Simulation summary

Calculations on CH3PbNO (Pnma) with rVV10 yield an energy of formation of 0.02 eV/atom. With DFT-PBEsol, we obtain for Pt2CoNiGe2 (P-4m2) a volume of 13.3 Å³/atom. With PBEsol+SOC, we obtain for TaTiCoIn (P4mm) (on the lattice of HfTiCoIn) a calculated band gap of 0.00 eV. Calculations on Sr2HfZrP4 (P-1) with DFT-PBEsol yield an energy relative to the P2/m order with 46% unlike pairs of 154.0 meV/atom. With WC, we obtain for magnesium zirconate (P4mm) (remark: doubtful) a hole mass (harmonic mean over directions) of 1.579 m_e. Calculations on Sr2SH2 (P-3m1) (+6.75% shear strain between [1-100] and [0001]) with SG4 yield an onset of strong absorption (10 per μm) of 3.083 eV, a reflectance at 589 nm of 15.84 %, a refractive index at 589 nm of 2.322, an extinction coefficient at 589 nm of 0.000, a refractive index at 193 nm of 2.057 and an extinction coefficient at 193 nm of 1.433. With v2-sregTM, we obtain for Zn3CuS4 (P-43m) (+3% uniaxial strain along [111]) a density of states within about 0.2 eV of the Fermi level of 0.632 states/eV per atom. With DFT-PBEsol, we obtain for Sc3RhCo2 (I4/mmm) (at 1.5 GPa) a volume of 15.0 Å³/atom. With DFT-r2SCAN, we obtain for TlIF6 (R-3m) an energy of formation of -1.73 eV/atom. Calculations on potassium tetrachloroaurate(III) (P2_1/c) (+2.4% uniaxial strain along [010]) with DFT-r2SCAN (remark: doubtful) yield a hole mass (harmonic mean over directions) of 3.055 m_e. With optPBE-vdW, we obtain for manganese aluminum boride MAB phase a density of states within about 0.2 eV of the Fermi level of 0.532 states/eV per atom, a spin polarisation near the Fermi level of 13.05 % and a largest spin moment on one atom of 0.312 μB. Experiment gives Mn2AlB2 (Cmmm) an ordered moment of 0.71 μB (for Mn, at 1.6 K, by neutron diffraction). Calculations on TaMnNi5Rh (Pmmm) with PET-OMat-S (machine-learned potential) yield a volume of 12.3 Å³/atom. With DFT-r2SCAN, we obtain for VW4Ge3 (I4/mcm) (+1.5% biaxial strain in the (001) plane) (remark: doubtful: the average over energy may be far from the value at the Fermi level itself, and can even change the other way) a density of states within about 0.4 eV of the Fermi level of 0.497 states/eV per atom. Calculations on BaCa3O12 (C2) with DFT-HSE06 yield a calculated smallest direct gap of 4.572 eV and a median energy of the optical transitions of 12.28 eV. Calculations on Al6SbAs5 (R3) with DFT-r2SCAN yield a volume of 23.9 Å³/atom. With mTASK, we obtain for carbon disulfide (P6_3/mmc) a density of states within about 0.2 eV of the Fermi level of 0.453 states/eV per atom. Calculations on MgCdHg2Te4 (P3m1) with DFT-r2SCAN yield a mean electron mass of 0.04 m_e. With DFT-PBEsol, we obtain for KHgCl3 (Pm-3m) a bulk modulus of 34 GPa. Calculations on WMo (Cmm2) (+2% biaxial strain in the (001) plane) with PET-OMat-S (machine-learned potential) yield an energy relative to the unstrained cell of 17.55 meV/atom and a mean in-plane stress, positive in tension of 8.460 GPa. Calculations on Fe4Co3NiB4 (Amm2) with DFT-PBEsol yield a volume of 8.5 Å³/atom. With PET-OMAD-S (machine-learned potential), we obtain for PbHgSSe (P2/m) a volume of 24.2 Å³/atom. With SG4, we obtain for GaAlAsSb (Pmc2_1) a bulk modulus of 61 GPa. Calculations on NpOs2Si2 (I4/mmm) with r2SCAN+SOC yield a density of states within about 0.2 eV of the Fermi level of 0.635 states/eV per atom, a largest spin moment on one atom of 3.389 μB and a largest orbital moment on one atom, in size of 1.576 μB. With DFT-HSE06, we obtain for Cs2Li2HfS4 (C222) an energy of formation of -1.55 eV/atom. With DFT-r2SCAN, we obtain for La4ZnAg2Ga (R-3m) a density of 6.873 g/cm³, a mean distance to the nearest neighbour of 3.261 Å, a lattice constant a of 5.365 Å, a lattice constant c of 26.35 Å and a mean distance from the Zn site to its 8 nearest neighbours of 3.293 Å. With PET-OMAD-S (machine-learned potential), we obtain for LiTaOsSn (F-43m) a shear modulus (Hill average) of 68.83 GPa, a Young's modulus (Hill average) of 183.1 GPa, an elastic constant C11 of 232.3 GPa, an elastic constant C12 of 152.8 GPa, an elastic constant C44 of 99.39 GPa and a Poisson's ratio (Hill average) of 0.330. Calculations on C2H8CdI2N4S2 (P2_1/c) with PBEsol+D3(BJ) (remark: doubtful: it includes the strain energy of another functional's geometry) yield an energy of formation of -0.44 eV/atom. Calculations on PtPdSi (Pnma) with LAK yield a calculated band gap of 0.00 eV. With DFT-PBEsol, we obtain for LaScSb (I4/mmm) a density of 6.120 g/cm³, a mean distance to the nearest neighbour of 3.111 Å, a lattice constant a of 4.483 Å, a lattice constant c of 16.51 Å and a mean distance from the La site to its 13 nearest neighbours of 3.631 Å. Calculations on WAu5 (P-62m) (-1.2% biaxial strain in the (0001) plane) with DFT-PBEsol yield a volume of 16.6 Å³/atom. With PBE0, we obtain for PbMg2Se2Te (Immm) a calculated smallest direct gap of 2.442 eV. Calculations on VGaO2 (R-3m) with DFT-PBEsol yield an energy of formation of -1.83 eV/atom.